Computed values

VO2 (space group P21/c, no. 14) | DFT (LDA) | V/N: 9 Å3/atom; vs expt.: volume 9.79 Å³/atom (diffraction)
MgCdCoAs2O8 (space group P1, no. 1) | hybrid DFT (HSE06) | max. atomic spin moment ms: 2.731 μ_B